{"compound": "intermetallic La2AgHg3", "space_group": "P6/mmm, #191", "method": "r²SCAN", "incompressibility [GPa]": 59}
{"compound": "samarium copper sulfide SmCuS2", "space_group": "P21/c, #14", "method": "r²SCAN+rVV10", "incompressibility [GPa]": 88}
{"compound": "ThSe2", "space_group": "Fm-3m", "method": "r²SCAN+rVV10", "incompressibility [GPa]": 82}
{"compound": "intermetallic SrPd2Cd2", "space_group": "I4/mmm, #139", "method": "r²SCAN+rVV10", "incompressibility [GPa]": 73}
{"compound": "AlPO4", "space_group": "P-1", "observed": "AlPO4 (berlinite, P3121): bulk modulus 29.3 GPa (298 K, adiabatic, constant electric field)", "method": "r²SCAN+rVV10", "incompressibility [GPa]": 28}
{"compound": "mercury technetium oxide Hg3TcO6", "space_group": "P-1, #2", "method": "r²SCAN+rVV10", "incompressibility [GPa]": 26}
{"compound": "rubidium silver niobium sulfide Rb2AgNbS4", "space_group": "Fddd, #70", "method": "r²SCAN", "incompressibility [GPa]": 18}
{"compound": "RaPr2W2O10", "space_group": "Ccce", "method": "r²SCAN", "incompressibility [GPa]": 88}
{"compound": "Eu2IBrF2", "space_group": "Pmma", "method": "r²SCAN+rVV10", "incompressibility [GPa]": 25}
{"compound": "tantalum copper aluminum hydride TaCuAlH", "space_group": "P4/nmm, #129", "method": "r²SCAN", "incompressibility [GPa]": 171}
{"compound": "iron nickel arsenide FeNiAs2", "space_group": "Pmc21, #26", "system": "spin-paired calculation", "method": "r²SCAN", "incompressibility [GPa]": 157}
{"compound": "lanthanum gold sulfide LaAuS2", "space_group": "P21/c, #14", "method": "r²SCAN", "incompressibility [GPa]": 44}
{"compound": "sodium osmium oxide NaOsO3", "space_group": "Pnma, #62", "observed": "bulk modulus 152 GPa (orthorhombic perovskite, synchrotron XRD compression to 41 GPa)", "method": "PBE", "incompressibility [GPa]": 153}
{"compound": "GdPd2Si", "space_group": "Pnma", "method": "r²SCAN", "incompressibility [GPa]": 132}
{"compound": "FeBeB", "space_group": "Pnma", "method": "r²SCAN", "incompressibility [GPa]": 223}
{"compound": "Ag2BaGeSe4", "space_group": "I222, #23", "method": "r²SCAN+rVV10", "incompressibility [GPa]": 41}
{"compound": "tantalum phosphide TaP", "space_group": "P-6m2, #187", "observed": "TaP (I41md): bulk modulus 225 GPa (synchrotron XRD in a diamond anvil cell)", "method": "r²SCAN", "incompressibility [GPa]": 211}
{"compound": "HfTa2V6", "space_group": "Imma", "method": "PBE", "incompressibility [GPa]": 175}
{"compound": "aluminum fluoride AlF3", "space_group": "Cmmm, #65", "observed": "AlF3 (R-3c): bulk modulus 53.06 GPa (powder, 295 K, diamond-anvil X-ray diffraction)", "method": "r²SCAN", "incompressibility [GPa]": 89}
{"compound": "half-Heusler MnNiAs", "method": "r²SCAN", "incompressibility [GPa]": 129}
{"compound": "intermetallic IrPb2", "space_group": "Fm-3m, #225", "method": "r²SCAN", "incompressibility [GPa]": 97}
{"compound": "samarium magnesium silicide Sm2MgSi2", "space_group": "P4/mbm, #127", "method": "PBE", "incompressibility [GPa]": 74}
{"compound": "ScIr2B2", "space_group": "Fddd", "method": "r²SCAN", "incompressibility [GPa]": 211}
{"compound": "PbO", "space_group": "Pnma", "observed": "PbO (massicot, Pbcm): bulk modulus 22.7 GPa (single crystal, isothermal, single-crystal XRD compression)", "method": "r²SCAN+rVV10", "incompressibility [GPa]": 27}